DFT results

Formula & Symmetry & Theory & Result & lab value \\
\hline
NaAuCl2 & P4/mmm & PBE & volume 22 Å³/atom & - \\
Hf3Ge3Si6N16 & P1 & PET-OMat-S+D3(BJ) (machine-learned potential) & bulk modulus 157 GPa & - \\
simple cubic Bi & Pm-3m & r2SCAN & volume 35 Å³/atom & Bi (R-3m): volume = 34.99 Å³/atom (4 K, diffraction) \\
Cu2CoGa & Fm-3m & PBEsol & density of states within about 0.2 eV of the Fermi level 0.749 states/eV per atom; mean Fermi velocity 3.870 10⁵ m/s; spin polarisation near the Fermi level -34.79 %; largest spin moment on one atom 0.650 μB & - \\